Computed values

## LiAg2SbS4 (space group I-4), +1% uniaxial strain along [110], other dimensions held
DFT-r2SCAN results
energy relative to the unstrained cell: 0.505 meV/atom
uniaxial stress, positive in tension: 0.691 GPa

## tetragonal GaNbO4 (space group I-4), constrained to the GaVO4 lattice
DFT-PBEsol results
calculated band gap: 4.66 eV

## InCu (space group P63/mmc)
DFT-r2SCAN results
lattice constant a: 4.193 Å
lattice constant c: 4.889 Å
density: 7.957 g/cm³
mean distance to the nearest neighbour: 2.578 Å
shortest distance from Cu to its first shell of neighbours: 2.445 Å
longest distance from Cu to its first shell of neighbours: 2.712 Å

## CsBaP (space group P4/nmm)
DFT-r2SCAN results
volume: 43.0 Å³/atom

## monoclinic Cs5RbAu2Br4 (space group C2)
DFT-PBEsol results
bulk modulus: 12 GPa

## orthorhombic Ca2ZnSi (space group Amm2)
DFT-r2SCAN results
phonon-limited resistivity at 300 K: 34.4 μΩ cm

## HgGa4P4S (space group R3m)
DFT-r2SCAN results
volume: 21.2 Å³/atom

## hexagonal ZrO
DFT-r2SCAN results
lattice constant a: 5.284 Å
lattice constant c: 3.194 Å
density: 6.918 g/cm³
mean distance to the nearest neighbour: 2.184 Å

## monoclinic MgZn4Se2STe2 (space group Cm)
DFT-r2SCAN results
formation energy: -0.85 eV/atom

## orthorhombic ZrNi5 (space group Cmmm)
DFT-r2SCAN results
longest distance from Zr to its first shell of neighbours: 2.632 Å

## triclinic Zn2GeSiSbP3 (space group P1), constrained to the Zn2SnSiSbP3 lattice
DFT-r2SCAN results
lowest optical phonon at the zone centre (negative if imaginary): 89.22 cm⁻¹

## trigonal ordered Cd0.875Hg0.125Te (space group P3m1)
Stillinger-Weber (force field) results
shear modulus (Hill average): 19.19 GPa
Young's modulus (Hill average): 50.04 GPa
elastic constant C11: 69.59 GPa
elastic constant C12: 30.74 GPa
elastic constant C13: 27.45 GPa
elastic constant C33: 72.81 GPa

## tetragonal CdPbAs2 (space group P-4m2)
DFT-r2SCAN results
density of states within about 0.2 eV of the Fermi level: 0.121 states/eV per atom

## tetragonal Sr3PbO4 (space group I4mm)
DFT (LDA) results
volume: 16.0 Å³/atom

## rhombohedral ordered Sr0.5Ca0.5F2 (space group R-3m)
PET-MAD-S 1.6 (machine-learned potential) results
formation energy: -4.26 eV/atom

## VPd3 (space group Pm-3m), +0.75% uniaxial strain along [111]
DFT-r2SCAN results
remark: not the ground state
volume: 14.6 Å³/atom
expt.: unstrained VPd3 (I4/mmm): volume = 14.34 Å³/atom (diffraction)

## hexagonal Mo2Co3Pt (space group P-6m2)
AM05 results
net magnetic moment: 0.47 μB/atom

## cubic RuCuP (space group F-43m)
PET-OMAD-S (machine-learned potential) results
volume: 13.2 Å³/atom

## AuAg5 (space group P-62m)
DFT-PBEsol results
density of states within about 0.2 eV of the Fermi level: 0.291 states/eV per atom
Drude plasma energy (mean over directions): 8.122 eV
Drude plasma energy (in the basal plane): 8.092 eV
Drude plasma energy (along c): 8.181 eV
resistivity times mean free path, ρλ (mean over directions): 9.363 10⁻¹⁶ Ω m²
resistivity times mean free path, ρλ (in the basal plane): 9.270 10⁻¹⁶ Ω m²

## Na3LiCl3Br (space group P4/mmm)
DFT-PBEsol results
hole mass (harmonic mean over directions): 1.174 m_e
shear modulus (Hill average): 15.48 GPa
Young's modulus (Hill average): 38.77 GPa
highest zone-centre vibration of the computed cell: 214.5 cm⁻¹
Poisson's ratio (Hill average): 0.253
longitudinal speed of sound in a polycrystal: 4.331 km/s

## Ti2N2O (space group I4/mmm)
DFT-r2SCAN results
bulk modulus: 181 GPa

## tetragonal In3SbSe2 (space group I4/mmm)
MACE-MPA-0 (machine-learned potential) results
shear modulus (Hill average): 20.37 GPa
Young's modulus (Hill average): 52.32 GPa
elastic constant C11: 63.00 GPa
elastic constant C12: 37.61 GPa
elastic constant C13: 17.93 GPa
elastic constant C33: 91.55 GPa

## hexagonal BaIrTe (space group P-6m2)
DFT-PBEsol results
remark: without LO-TO splitting
highest zone-center phonon frequency: 190 cm-1

## tetragonal Hf3NbC2N2 (space group P4/mmm)
PET-OMat-S (machine-learned potential) results
bulk modulus: 256 GPa

## Ru3Zn (space group I4/mmm)
PET-OMat-S (machine-learned potential) results
formation energy: 0.18 eV/atom

## Rb2MgHgF6 (space group Fm-3m)
PET-MAD-S 1.6 (machine-learned potential) results
remark: without LO-TO splitting
highest zone-center phonon frequency: 496 cm-1

## hexagonal Sr2Co6Al3Ga (space group P-6m2)
DFT-PBEsol results
formation energy: -0.12 eV/atom

## monoclinic AlGaS2F2 (space group Pm)
HSE06+D3 results
remark: doubtful: two programs disagree under rVV10
mean distance from Ga to its nearest neighbour: 1.762 Å

## trigonal GaGe2SbSe5 (space group P3m1), constrained to the ScGe2SbSe5 lattice
r2SCAN+rVV10 results
mean distance to the nearest neighbour: 2.645 Å
mean distance from the Ga site to its 6 nearest neighbours: 2.673 Å

## Sr2Ca2SbBiO (space group I4mm), +2% uniaxial strain along [001]
DFT-r2SCAN results
remark: doubtful: two programs disagree under PBEsol
static dielectric constant: 20.3

## trigonal In7Sn2 (space group P-31m), (11-20)-plane biaxial strain: +0.8%
HSE12s results
remark: doubtful
density of states within about 0.2 eV of the Fermi level: 0.416 states/eV per atom

## tetragonal Mg2PbSiAs4 (space group I-4)
SevenNet-l3i5 (machine-learned potential) results
formation energy: -0.25 eV/atom